First-principles data

In3P2As (Cm, no. 8) by GFN1-xTB (tight binding) -> cell volume per atom 27.0 Å³/atom
BeTe (beryllium telluride) (F-43m, no. 216) by r2SCAN -> cell volume per atom 22.7 Å³/atom
RuAl2 (I4/mmm), -1% biaxial strain in the (001) plane by optB88-vdW -> cell volume per atom 14.1 Å³/atom
Ba2ZrNbO6 (P4/mmm, no. 123) by PBEsol -> cell volume per atom 14.1 Å³/atom
ordered Ga0.5Al0.5N (P3m1, no. 156), ε_biax = -1% in the (0001) plane by PBE -> cell volume per atom 11.0 Å³/atom
KMgLaTeO6 (F-43m, no. 216) by r2SCAN -> cell volume per atom 12.3 Å³/atom
Zr2VN3 (P-3m1) by PBE (remark: doubtful) -> cell volume per atom 11.0 Å³/atom
La2FeAlO6 (R-3, no. 148) by PBEsol -> cell volume per atom 10.8 Å³/atom
K5AuO2I2 (Pbam, no. 55), under 4 GPa by PET-OMat-S+D3(BJ) (machine-learned potential) -> cell volume per atom 24.4 Å³/atom; vs expt.: K5AuO2I2 (Pbam) at ambient pressure: volume 27.84 Å³/atom (diffraction)
PdNi3Ge2Si2 (Pm, no. 6), ε_biax = +0.8% in the (100) plane by PBEsol -> cell volume per atom 13.3 Å³/atom
ordered YIn0.5Ga0.5S3 (P-6m2, no. 187) by r2SCAN -> cell volume per atom 23.7 Å³/atom
Ti3CuAl2 (P2/m), +2% biaxial strain in the (001) plane by PBE -> cell volume per atom 16.0 Å³/atom
Mn (Fm-3m), at 6 GPa by AM05 (remark: doubtful) -> cell volume per atom 10.1 Å³/atom; vs expt.: Mn (I-43m) at ambient pressure: volume 12.21 Å³/atom (298 K, diffraction)
Sc2AlIn3N6 (P1), -1.5% biaxial strain in the (010) plane by CHGNet 0.3.0 (machine-learned potential) -> cell volume per atom 14.5 Å³/atom
BiScO3 (bismuth scandate) (P4mm, no. 99), under 4 GPa by MACE-MPA-0 (machine-learned potential) -> cell volume per atom 14.4 Å³/atom; vs expt.: BiScO3 (C2) at ambient pressure: volume 13.73 Å³/atom (diffraction)
Ga2TeSe (P-6m2) by LDA -> cell volume per atom 26.1 Å³/atom
ZrV4N5 (Immm, no. 71), uniaxial strain ∥ [100]: -1.2% by MACE-MPA-0 (machine-learned potential) -> cell volume per atom 9.4 Å³/atom
Ga5N2P2As (I-4m2, no. 119) by MACE-MPA-0 (machine-learned potential) -> cell volume per atom 17.4 Å³/atom
ordered Sr0.5Ca0.5RuO3 (I-42m, no. 121) by SevenNet-0 (machine-learned potential) -> cell volume per atom 12.2 Å³/atom
Eu3Pd4Cd8 (Fm-3m) by PBE+U -> cell volume per atom 22.8 Å³/atom
InP (indium phosphide), ε_biax = -1.2% in the (001) plane by Vashishta (force field) -> cell volume per atom 25.0 Å³/atom; vs expt.: unstrained InP (F-43m): volume 25.27 Å³/atom (diffraction)
ordered Ge0.0625Si0.9375 (Amm2, no. 38), ε_biax = -1.6% in the (010) plane by GFN1-xTB (tight binding) -> cell volume per atom 21.7 Å³/atom
rock-salt LaTe (Fm-3m) by PBE -> cell volume per atom 34.1 Å³/atom; vs expt.: volume 32.91 Å³/atom (diffraction)
ordered Sn0.3Si0.7 (R3m, no. 160) by PET-OMAD-S (machine-learned potential) -> cell volume per atom 24.0 Å³/atom